Computed values

Task: estimate the PBE0-D3(BJ)//ωB97X-D3(BJ) result for electron-impact ion-pair formation from gas-phase AlH$_{3}$(NH$_{3}$) producing AlH$_{3}$⁻ and NH$_{3}$⁺ (remark: not checked against measurements).
Answer: 0 K thermochemical limit for the reaction 10.69 eV

Task: estimate the r²SCAN+rVV10 result for P21/c monoclinic HfO$_{2}$ with 6.25% Y and 3.12% Ti cation-site substitution and 1.56% compensating O-site vacancies (zero stress, one Hf$_{29}$Y$_{2}$TiO$_{63}$ special quasirandom structure (SQS)).
Answer: mean Born dynamical charge of Y 3.95 e, mean Born dynamical charge of Hf 5.12 e, mean Born dynamical charge of Ti 4.61 e and mean Born dynamical charge of O -2.55 e

Task: estimate the HSE06 on r²SCAN geometries result for an In atom (bonded to 5 O; 3.68 Å from the defect) at interstitial H (charge -1; as H on metal; nearest metals Ga at 1.9 Å, In at 2.0 Å, Zn at 2.5 Å, In at 3.0 Å and In at 3.1 Å) in amorphous InGaZnO_x (In/Ga/Zn molar ratio 2/1/1) (remark: such values missed their lab check, which had only other elements; a learned potential made the glass; usually not the lowest form at this charge).
Answer: QCC C_Q for In-115 -117 MHz

Task: estimate the PBEsol on r²SCAN+rVV10 geometries result for a freestanding ($\bar{1}$11)-oriented monoclinic ZrO$_{2}$ (P21/c) thin film with a thickness of 6 cation layers (44 Å² surface cell, 2 H$_{2}$O added to each of the top and bottom faces) (remark: not checked against measurements).
Answer: relative energy ΔE taking the bulk m-phase (P21/c) and isolated H$_{2}$O at 0 K as zero 38.5 meV per cation

Task: estimate the r2SCAN result for wurtzite Al0.67Sc0.33N with Zn on 8.33% of the cation sites and Ti on 8.33% of the cation sites (stress-free, one quasi-random Al24Sc16Ti4Zn4N48 cell, single domain) (remark: the same calculation in r2SCAN+rVV10 missed its lab check; uncertain, as one strain is very soft).
Answer: d31 -12.0 pm/V and d15 -2.0 pm/V

Task: estimate the B3LYP-D4/C-PCM result for the first intermediate in the aqueous cleavage of the Ga-O bond of Ga(OH)2(H2O)-OGa(OH)2(H2O) (a cluster model of Ga2O3) by oxalic acid (3 further explicit waters, etchant at 1 mol/L, a path on which the metal first binds the new group; at this point: with the bond whole and a new group other than water on the metal).
Answer: internuclear distance of the scissile Ga–O bond to the leaving group 1.939 Å

Q: What does r²SCAN ΔSCF on r²SCAN+rVV10 geometries give for a surface Al atom (bonded to 3 O, and to C of the adsorbate; 0.4 Å above the adsorbate-free surface's top heavy atom) beside intact adsorbed ZrCp(NMe2)3 on bare α-Al2O3(0001) (coverage 0.73 per nm²) (remark: its lab check passed, but had no case like this; partly dissociated, with a bond stretched by over 18%; its calibration, in a metal, may not carry over; at best metastable, as a reacted form is lower)?
A: The Al 2p3/2 core ionization energy (relative to the vacuum level of the surface with no adsorbate, calibrated using one experimental peak) is 78.26 eV.

Q: What does rev-vdW-DF2//r²SCAN+rVV10 give for the reaction H* + H* → H2(g) (recombinative desorption) at neighbouring atoms of two dimers in one row (Ge-H and Ge-H) on H-covered Si(001)-2×1, with its top two layers of Ge (2.36 nm² slab cell) (remark: r2SCAN+rVV10 missed its lab check on barriers)?
A: The ΔE‡ is 1.31 eV, the reverse activation energy from the adsorbed products is -0.07 eV and the overall activation energy, largest rise from any state to a later one, with desorption included is 1.38 eV.

Q: What does scalar-relativistic r²SCAN give for an isolated pair of neutral Rb and Lu atoms (lowest electronic state found, spin-unrestricted)?
A: The expectation value of the S² operator with the atoms 2.4 Å apart is 2.07, the expectation value of the S² operator with the atoms 2.6 Å apart is 2.09, the expectation value of the S² operator with the atoms 2.8 Å apart is 2.11, the expectation value of the S² operator with the atoms 3 Å apart is 2.13 and the expectation value of the S² operator with the atoms 3.25 Å apart is 2.14.

Task: estimate the r2SCAN result for an O atom (bonded to 1 Ga and 3 Zn at 1.86 to 2.03 Å) in amorphous In-Ga-Zn oxide (In:Ga:Zn = 1:1:4) (defect-free, quenched sample 3) (remark: such values missed their lab check; a learned potential made the glass).
Answer: ¹⁷O quadrupolar coupling constant C_Q -2.65 MHz and quadrupolar asymmetry parameter η$_{Q}$ 0.88

Q: What does r²SCAN+rVV10 give for polar orthorhombic (Pca21) ZrO2 with Ba on 6.25% of the cation sites and compensating vacancies on 3.12% of the O sites ((001) film at +2% biaxial strain, one quasi-random Zr30Ba2O62 cell)?
A: The mean Born dynamical charge of Ba is 2.83 e, the mean Born dynamical charge of Zr is 5.33 e and the mean Born dynamical charge of O is -2.67 e.

Q: What does B2GP-PLYP-D3(BJ)//ωB97X-D3(BJ) give for the AlCl(NH2)⁺ + NH2 + 2e⁻ channel in electron ionization of gas-phase AlCl(NH2)2 (remark: not checked against measurements)?
A: The 0 K thermochemical limit for the reaction is 11.81 eV.

Q: What does LAK on r²SCAN geometries give for a Ga atom (bonded to 4 O; 3.89 Å from the defect) at an O vacancy holding one H (charge +1; as H on metal; the missing O was bonded to 3 Ga; nearest metals Ga at 1.7 Å, Ga at 2.0 Å, Ga at 2.2 Å, Ga at 3.5 Å and Ga at 3.5 Å) in amorphous InGaZnO_x (In/Ga/Zn molar ratio 1/3/2) (remark: such values missed their lab check; a learned potential made the glass)?
A: The quadrupole interaction constant C_Q of the ⁷¹Ga nucleus is 32.8 MHz.

Q: What does r²SCAN+rVV10//rev-vdW-DF2 give for adsorbed Mo(CH$_{3}$C(CH$_{2}$)(CH$_{3}$)N) on Mo(110) (remark: the same calculation in rev-vdW-DF2 missed its lab check)?
A: The energy of formation from Mo(s), CH$_{4}$(g), NH$_{3}$(g) and H$_{2}$(g) is 2.70 eV.

Task: estimate the r²SCAN+rVV10 result for a single Pb adatom on suspended graphene with a tetravacancy made by removing one C atom and its three neighbours, each of its 6 edge atoms terminated by one H (adatom at its binding site).
Answer: electrons lost by Pb according to Bader charge analysis 0.91 e, Hirshfeld moment on Pb 0.00 μ_B, net spin moment 0 μ_B and shortest lead–carbon distance 2.41 Å

Task: estimate the transition-state theory on r²SCAN+rVV10 result for tetrakis(dimethylamido)hafnium adsorbed on a full inhibitor layer of hexanethiol (bound by HexSH → C6H13S* + ½ H2; 6.1 per nm²) on clean W(110) (lateral cell area 1.48 nm², under 10 Pa of gas) (remark: not checked against measurements; with estimated vibrations).
Answer: log10(equilibrium coverage) of the molecularly adsorbed species at 250 °C, as a fraction of sites and with reactions neglected -11.9

Q: What does DD-r²SCAN give for tellurium at the oxygen position ($\mathrm{Te_{O}}$) in β-Ga$_{2}$O$_{3}$ (on O bonded to 3 Ga at 1.91 Å on average, magnetization 0 μB per cell at charge +2 and 1 μB per cell at charge +1) (remark: a lower electronic state was found; one charge is never the lowest (negative U); the host also self-traps holes; such values missed their lab check)?
A: The vertical PL energy, valence band hole captured by the defect at q = +1 is 0.94 eV and the vertical absorption energy for exciting a valence band electron to the defect at charge +2 is 4.91 eV.

Q: What does PBEsol ΔSCF on r²SCAN+rVV10 geometries give for a surface Ga atom (bonded to 5 O; 4.4 Å below the adsorbate-free surface's top heavy atom) beside reacted GaCl3 (split into Cl2Ga (on O) and Cl (on Zn)) on amorphous InGaZnO$_{4}$ surface with OH at an areal density of 6.9 nm⁻² (at a coverage of 0.86/nm²) (remark: its lab check passed, but had no case like this; one small patch, and a learned potential made the glass; the surface is metastable, as it has a lower form; other products may be lower)?
A: The binding energy offset of the gallium 2p3/2 photoemission peak from the substrate's own peak is 0.19 eV.

Q: What does HSE06 give for hexagonal wurtzite AlN with a cation-site Mg fraction of 2.08% and an anion-site O fraction of 2.08% (zero stress, single Al$_{47}$MgN$_{47}$O SQS, monodomain state) (remark: not checked against measurements)?
A: The piezoelectric stress constant e33 is 1.55 C/m², the piezoelectric stress constant e31 is -0.61 C/m², the piezoelectric stress constant e15 is -0.33 C/m² and the effective thin-film piezoelectric coefficient e$_{31}$,f is -1.07 C/m².

Task: estimate the B2GP-PLYP-D3(BJ)//ωB97X-D3(BJ) result for gaseous AsN (name: arsenic mononitride) (remark: not checked against measurements; spin-contaminated).
Answer: adiabatic EA 0.01 eV and anion VDE -0.02 eV

Q: What does PBEsol give for the band of the antisymmetric deformation of CH3 bonded to N (mixed with the antisymmetric deformation of CH3 bonded to C; the lower in wavenumber of 2 such; one mode per cell) at the reacting site after the step Si-H* + Hf(NEtMe)4 → Si-NEtMe* + HfH(NEtMe)3 on Si(100)-(2×1), with one H on each dimer atom (1.2 nm² cell) (remark: not checked against measurements; the product may have lower forms; rough, from few k-points)?
A: The in-plane IR intensity per cell (x + y) is 37 km/mol.

Task: estimate the transition-state theory on rev-vdW-DF2//r²SCAN+rVV10 result for tricarbonyl(trimethylenemethane)ruthenium adsorbed on a full inhibitor layer of iodoethane (bound by EtI → C2H5* + I*; 2.7 per nm²) on clean Cu(111) (lateral cell area 1.48 nm², under 10 Pa of gas) (remark: not checked against measurements; with estimated vibrations).
Answer: log10(equilibrium coverage) of the molecularly adsorbed species at 250 °C, as a fraction of sites and with reactions neglected -11.0

Q: What does HSE06 on r²SCAN geometries give for an O atom (neighbours Ga at 1.87 Å (which has 4 O), Ga at 1.97 Å (5 O), In at 2.11 Å (3 O); 3.3 Å from the defect) at an O vacancy holding one H (charge 0; as H on metal; the missing O was bonded to 3 Ga; nearest metals Ga at 1.8 Å, In at 2.0 Å, Ga at 2.7 Å, Ga at 3.3 Å and Ga at 3.4 Å) in amorphous In-Ga mixed oxide with a molar In-to-Ga ratio of 1:1 (remark: a learned potential made the glass; this form is never the stable one in HSE06)?
A: The N$_{s}$↑ − N$_{s}$↓ in the atom's PAW sphere is 0.003 electrons and the p component of the local spin magnetization in the PAW sphere is 0.053 electrons.

Q: What does PBEsol give for cubic BiAuCa (remark: without dispersion, so weakly bound layers or chains may lie too far apart)?
A: The a-axis lattice constant is 6.845 Å.
In experiments on it, a = 6.851 Å (diffraction).

Task: estimate the RPBE on r²SCAN geometries result for nickel at the tantalum position ($\mathrm{Ni_{Ta}}$) in Ta$_{2}$N (P$\bar{3}$1m) (Δμ$_{i}$ ≤ 0 and vacancy E$_{f}$ ≥ 0 as the only bounds on the rich limits, no limits from other compounds) (remark: not checked against measurements).
Answer: defect formation energy of dissolved Ni, Ta-rich chemical potentials, bulk Ni reference 2.01 eV and defect formation energy of dissolved Ni, N-rich chemical potentials, bulk Ni reference 0.83 eV

Task: estimate the HSE06 result for H_i in an Pt(111)/a-HfO$_{2}$/Pt(111) stack (interface 1, 3.0 Å on the electrode side, density per area 9.9×10¹³ cm⁻²) (remark: one site in one model; run without spin; not checked against measurements).
Answer: E$_{form}$ (E$_{F}$ = electrode Fermi level, μ referenced to molecular H$_{2}$) 0.18 eV

Task: estimate the r²SCAN+rVV10 result for perovskite SrHfO3 ((001) film at -1% biaxial strain, space group P21/m, pseudocubic axes a ≤ b) (remark: this method missed its lab check; r2SCAN+rVV10 missed a lab check of how strain shifts anatase's soft mode).
Answer: soft TO mode frequency for E ∥ a 138 1/cm, soft-mode wavenumber along b 137 1/cm, soft-mode frequency along the c axis 200 1/cm, fractional soft-mode contribution to ε$_{ion}$ along a 0.16, soft-mode share of the b-axis lattice permittivity 0.21 and ratio of the soft-mode dielectric strength to the ionic permittivity along c 0.34

Task: estimate the HSEsol result for copper at the tin position ($\mathrm{Cu_{Sn}}$) in rutile SnO$_{2}$ (lowest-energy configuration for each charge state) (remark: the supercell may bias an open shell's anisotropy; not checked against measurements).
Answer: dΔE_f/dε for (001) in-plane biaxial strain (positive in tension), q = -1, ε$_{F}$ = 0 at the VBM 56 meV/% and slope of defect formation energy vs. tensile strain, uniaxial stress along [100], charge -1, Fermi level at the valence band edge 11 meV/%

Task: estimate the DD-PBE0 on r²SCAN geometries result for a single interstitial La atom in a-Al$_{2}$SiO$_{5}$ (charge state +3, E$_{F}$ at midgap, averaged over the lowest-energy site of each cell) (remark: not checked against measurements; a learned potential made the glass).
Answer: dissolution energy with respect to a free La atom -9.09 eV

Task: estimate the transition-state theory on rev-vdW-DF2//r²SCAN+rVV10 result for the reaction [C5H7O2]* + Ru(tmm)(CO)3 → [C5H7O2]Ru(tmm)(CO)2* + CO (Ru(tmm)(CO)3 = tricarbonyl(trimethylenemethane)ruthenium) at a full inhibitor layer of acetylacetone (enol) (bound by Hacac + OH* → C5H7O2* + H2O; 3.1 per nm²) on amorphous Ta2O5 with 4.7 OH per nm² (1.27 nm² cell, gas at 10 Pa) (remark: not checked against measurements; an unconfirmed saddle; one patch of a glass that a learned potential made; the slab has a lower form; with estimated vibrations).
Answer: lg(r$_{net}$ / s⁻¹) per site, competing pathways excluded, T = 150 °C -20.0, lg(r$_{net}$ / s⁻¹) per site, competing pathways excluded, T = 250 °C -16.3 and lg(r$_{net}$ / s⁻¹) per site, competing pathways excluded, T = 350 °C -13.8

Task: estimate the ωB97M-V/C-PCM//B3LYP-D4 result for the reaction between HCl and Zn(OH)(OZn(OH)(H$_{2}$O)$_{2}$)(H$_{2}$O)$_{2}$ in water yielding ZnCl(OH)(H$_{2}$O)$_{2}$ and Zn(OH)$_{2}$(H$_{2}$O)$_{2}$ (1 M undissociated species in pure water, implicit solvent only) (remark: checked against only a few measurements).
Answer: reaction free energy at 25 °C -33.4 kJ/mol

Task: estimate the r²SCAN+rVV10 result for Pca2₁ ZrO$_{2}$ with 6.25% Sr on cation sites, compensated by vacancies on 3.12% of O sites (single-domain (001) epitaxial film at +2% in-plane biaxial strain, single Zr$_{30}$Sr$_{2}$O$_{62}$ SQS, 1 ∥ long axis, 3 ∥ polarization defined relative to the fluorite phase) (remark: not checked against measurements).
Answer: C$_{44}$ 75 GPa, C$_{55}$ 55 GPa and C$_{66}$ 78 GPa